{"compound": "Mg₃BN₃", "space_group": "P4/mmm", "method": "PET-OMat-S (machine-learned potential)", "remark": "without LO-TO splitting", "highest-frequency Γ mode without LO–TO splitting [1/cm]": 1723}
{"compound": "CdHg₄S₄Se", "space_group": "R3m", "method": "PET-MAD-S 1.6 (machine-learned potential)", "remark": "without LO-TO splitting", "highest-frequency Γ mode without LO–TO splitting [1/cm]": 277}
{"compound": "gamma-Si₃N₄", "system": "+4.5% axial strain in the [111] direction", "method": "GGA-PBEsol", "remark": "without LO-TO splitting", "highest-frequency Γ mode without LO–TO splitting [1/cm]": 914, "expt.": "unstrained Si3N4 (P63/m): highest zone-centre phonon 1047 cm⁻¹ (Raman)"}
{"compound": "Li₄HF₃", "space_group": "Pm3̄m", "system": "under +2.25% shear between [110] and [001]", "method": "r²SCAN+D4", "remark": "without LO-TO splitting", "highest-frequency Γ mode without LO–TO splitting [1/cm]": 994}
{"compound": "MnCoNiTl", "space_group": "F4̄3m", "method": "GGA-PBEsol", "remark": "without LO-TO splitting", "highest-frequency Γ mode without LO–TO splitting [1/cm]": 226}
{"compound": "Mg₂NCl", "space_group": "P6₃/mmc", "method": "GGA-PBEsol", "remark": "without LO-TO splitting", "highest-frequency Γ mode without LO–TO splitting [1/cm]": 578}
{"compound": "Fe₂CoIr₆", "space_group": "P3̄1m", "system": "biaxial ε_∥ = +4.5%, (0001) plane", "method": "PET-OMat-S (machine-learned potential)", "remark": "without LO-TO splitting", "highest-frequency Γ mode without LO–TO splitting [1/cm]": 274}
{"compound": "LaPt₄Ag", "space_group": "F4̄3m", "method": "GGA-PBEsol", "remark": "without LO-TO splitting", "highest-frequency Γ mode without LO–TO splitting [1/cm]": 237}
{"compound": "BaSrGaGe", "space_group": "Amm2", "method": "HSE12s", "remark": "without LO-TO splitting", "highest-frequency Γ mode without LO–TO splitting [1/cm]": 179}
{"compound": "KBa₂AsO₅", "space_group": "Immm", "method": "GGA-PBEsol", "remark": "without LO-TO splitting", "highest-frequency Γ mode without LO–TO splitting [1/cm]": 594}
{"compound": "AgBrCl", "space_group": "P2₁/m", "system": "uniaxially strained by +2% along [010], zero transverse strain", "method": "rVV10", "remark": "without LO-TO splitting", "highest-frequency Γ mode without LO–TO splitting [1/cm]": 216}
{"compound": "rock-salt ScN", "space_group": "Fm3̄m", "system": "+4.5% axial strain in the [111] direction", "method": "r²SCAN", "remark": "without LO-TO splitting", "highest-frequency Γ mode without LO–TO splitting [1/cm]": 268, "expt.": "ScN (Fm-3m): highest zone-centre phonon 340.7 cm⁻¹ (film, spectroscopic ellipsometry)"}